DFT results

[MACE-MPA-0 (machine-learned potential)] C5Ta3Zr2 (R-3m, rhombohedral): cell volume per atom = 11.9 A^3/atom
[r²SCAN+rVV10] S7SeW4 (P3m1, trigonal), ε_biax = +2.4% in the (0001) plane: cell volume per atom = 19.1 A^3/atom
[LDA] Se6Sn2Ti (R-3, rhombohedral), ε_biax = -1.5% in the (0001) plane: cell volume per atom = 22.9 A^3/atom
[TPSS] KS2Y (R-3m, rhombohedral): cell volume per atom = 26.2 A^3/atom; vs experiment: volume = 25.54 Å³/atom (293 K, diffraction)
[CHGNet 0.3.0 (machine-learned potential)] WZ AlAs: cell volume per atom = 23.6 A^3/atom; vs experiment: AlAs (F-43m): volume = 22.67 Å³/atom (diffraction)
[GGA-PBEsol] Ni3PtSi4 (Pm, monoclinic), ε_biax = -2.4% in the (001) plane: cell volume per atom = 12.3 A^3/atom
[PBE+U] MnNiO8P2 (P2_1/m, monoclinic): cell volume per atom = 11.2 A^3/atom
[PET-OMat-S (machine-learned potential)] Br4GePb (C2/m, monoclinic): cell volume per atom = 31.4 A^3/atom
[LDA] filled skutterudite CeFe4P12 (Im-3, cubic): cell volume per atom = 13.3 A^3/atom
[r²SCAN] Ag4CdLa2Tl (P4/mmm, tetragonal): cell volume per atom = 23.6 A^3/atom
[GFN1-xTB (tight binding)] Al4AsP2Sb (Pmm2, orthorhombic): cell volume per atom = 22.2 A^3/atom
[MACE-MPA-0 (machine-learned potential)] AsGa4N3 (P-43m, cubic): cell volume per atom = 14.3 A^3/atom
[rSCAN] O6SnTi2 (C2, monoclinic): cell volume per atom = 17.7 A^3/atom
[Vashishta (force field)] 2H-SiC (P63mc), started as wurtzite: cell volume per atom = 10.2 A^3/atom; vs experiment: volume = 10.34 Å³/atom (diffraction)
[r²SCAN+D3(BJ)] Mo2NbS8W (Pmm2, orthorhombic), ε_biax = -1% in the (010) plane: cell volume per atom = 17.9 A^3/atom
[GGA-PBEsol] Cr3Si-type Nb3Sb, ε_biax = -2% in the (111) plane: cell volume per atom = 17.6 A^3/atom; vs experiment: unstrained Nb3Sb (Pm-3n): volume = 18.24 Å³/atom (diffraction)